First-principles data

the ZrSiO(101) surface in P4/nmm was studied in DFT-r2SCAN, where its work function equals 4.46 eV.

the Ru₃ReLu₂(101̄1) surface in P6₃/mmc was studied in DFT-r2SCAN, where its work function equals 3.37 eV.

Within DFT-r2SCAN, the GaIrMn(101̄2) surface in P6₃/mmc is found to have a work function of 4.58 eV.

Within DFT-r2SCAN, the Pt₂MgSi(112̄0) surface in P6₃/mmc is found to have a work function of 4.66 eV.

Within DFT-r2SCAN, the cubic niobium(IV) carbide(100) surface is found to have a work function of 3.65 eV. In experiments on NbC (Fm-3m), the work function is 4.02 eV (298 K).

Within r2SCAN+rVV10, the lanthanum monoxide(101̄0) surface in P3̄m1 is found to have a work function of 2.71 eV.

Within DFT-r2SCAN, the (221) surface of CaAl3 in Pm-3m is found to have a work function of 3.63 eV.

Within DFT-r2SCAN, the Ir₂Ru₂Si₃As(201̄) surface in P2₁/c is found to have a work function of 4.88 eV.

Within DFT-r2SCAN, the (010) surface of Sc2Fe2RuAl in Cmcm is found to have a work function of 3.70 eV.

the ReTi₂(213̄0) surface in P3̄m1 was studied in DFT-r2SCAN, where its work function equals 4.04 eV.

Within DFT-r2SCAN, the Zr₉C₆As₄(0001) surface in P3̄m1 is found to have a work function of 5.10 eV.

the Al₁₃Cu₂Ni₁₂Ge₂(0001) surface in P3̄m1 (non-spin-polarized) was studied in DFT-r2SCAN, where its work function equals 5.06 eV.

the Al₁₂Sr₈SbO₂₄I(110) surface in P4̄3m was studied in DFT-r2SCAN, where its work function equals 3.23 eV.

Within DFT-r2SCAN, the Rh₂NiTi(112) surface in P4₂/mmc (non-spin-polarized) is found to have a work function of 4.78 eV.

The (102) surface of TiWFe2Os2Al2 in I-42d (no spin) was studied in DFT-r2SCAN, where its work function equals 4.75 eV.

Within DFT-r2SCAN, the (01-18) surface of Sc3Rh4Al in R-3m is found to have a work function of 4.10 eV.

Within DFT-r2SCAN, the Ni₅As₄Te₂(0001) surface in P3̄m1 (non-spin-polarized) is found to have a work function of 4.57 eV.

Within DFT-r2SCAN, the GaFe₈(312̄) surface in C2/m is found to have a work function of 4.74 eV.

The (11-22) surface of Ca5Pt3 in P63/mcm was studied in DFT-r2SCAN, where its work function equals 2.82 eV.

the Ga₃Ta₂As(100) surface in Amm2 was studied in DFT-r2SCAN, where its work function equals 4.16 eV.

Within DFT-r2SCAN, the Fe₅MnSi₄(001) surface in C2/m is found to have a work function of 4.24 eV.

Within r2SCAN+rVV10, the (100) surface of ZrNiGe in Pnma (no spin) is found to have a work function of 3.79 eV.

Within DFT-r2SCAN, the (111) surface of Ag in Fm-3m is found to have a work function of 4.41 eV. Measurements on it find a work function of 4.62 eV (fcc, (111) face, 295 K, UPS secondary electron cut-off).

Within DFT (LDA), the Pd₃Ti(101̄0) surface in P6₃/mmc is found to have a work function of 5.23 eV.